Simulation summary

Q: What does r²SCAN+rVV10 give for Zr<sub>2</sub>SiSe<sub>6</sub> [No. 2]?
A: The volume per atom is 26.2 A^3/atom.

Task: estimate the r2SCAN result for Mn<sub>4</sub>N<sub>3</sub> [No. 166].
Answer: volume per atom 11.5 A^3/atom

Task: estimate the r2SCAN result for AlRuO<sub>4</sub> [No. 109].
Answer: volume per atom 9.8 A^3/atom

Q: What does optB86b-vdW give for W<sub>4</sub>Sb<sub>2</sub>Se<sub>8</sub>S<sub>3</sub> [No. 146]?
A: The volume per atom is 24.6 A^3/atom.

Task: estimate the r2SCAN result for ordered Ge<sub>0.75</sub>Si<sub>0.25</sub>O<sub>2</sub> [No. 154].
Answer: volume per atom 13.3 A^3/atom

Task: estimate the r²SCAN+rVV10 result for ScSb<sub>3</sub>Te<sub>6</sub> [No. 11].
Answer: volume per atom 32.5 A^3/atom

Q: What does r2SCAN give for Fe<sub>9</sub>Sn [No. 166]?
A: The volume per atom is 13.3 A^3/atom.

Q: What does r²SCAN+rVV10 give for MgV<sub>2</sub>Se<sub>4</sub> [No. 12]?
A: The volume per atom is 20.3 A^3/atom.

Task: estimate the r2SCAN result for ordered W<sub>0.875</sub>Mo<sub>0.125</sub> [No. 166].
Answer: volume per atom 15.9 A^3/atom

Task: estimate the r2SCAN result for In2GeO2 [P21/m].
Answer: volume per atom 22.0 A^3/atom

Q: What does r²SCANh give for Cs<sub>9</sub>In<sub>5</sub>Si<sub>7</sub>O<sub>26</sub> [No. 146]?
A: The volume per atom is 17.3 A^3/atom.

Q: What does r²SCAN+U give for CoScZrO<sub>5</sub> [No. 2]?
A: The volume per atom is 10.8 A^3/atom.

Task: estimate the r2SCAN result for Mg<sub>3</sub>Ga<sub>2</sub>O<sub>6</sub> [No. 51].
Answer: volume per atom 9.9 A^3/atom

Task: estimate the r²SCAN+rVV10 result for BiCuTiO4 [P21/c].
Answer: volume per atom 12.0 A^3/atom

Q: What does r2SCAN give for In<sub>2</sub>B [No. 2] (spin polarization neglected)?
A: The volume per atom is 21.5 A^3/atom.

Q: What does r2SCAN give for In<sub>6</sub>Si<sub>2</sub>O<sub>7</sub> [No. 147]?
A: The volume per atom is 19.4 A^3/atom.

Task: estimate the r2SCAN result for Mg<sub>2</sub>MnWN<sub>4</sub> [No. 156].
Answer: volume per atom 9.4 A^3/atom

Q: What does r2SCAN give for CdCoFe<sub>2</sub>V<sub>2</sub>O<sub>10</sub> [No. 31]?
A: The volume per atom is 13.1 A^3/atom.

Q: What does r2SCAN give for BaMg<sub>4</sub>O<sub>5</sub> [No. 82]?
A: The volume per atom is 13.7 A^3/atom.

Q: What does r²SCAN+rVV10 give for Cr<sub>2</sub>WSe<sub>5</sub> [No. 149]?
A: The volume per atom is 21.2 A^3/atom.

Task: estimate the r2SCAN result for AuTaO<sub>4</sub> [No. 24].
Answer: volume per atom 13.3 A^3/atom

Q: What does r2SCAN give for Ba<sub>2</sub>HfNbTe<sub>6</sub> [No. 11]?
A: The volume per atom is 33.4 A^3/atom.

Task: estimate the r²SCAN+U+rVV10 result for Y<sub>2</sub>CoSnO<sub>6</sub> [No. 14].
Answer: volume per atom 11.9 A^3/atom

Task: estimate the r²SCAN+rVV10 result for cobalt monoarsenide (CoAs) [No. 129].
Answer: volume per atom 17.6 A^3/atom
When CoAs (Cmcm) is measured, the volume is 13.43 Å³/atom (diffraction).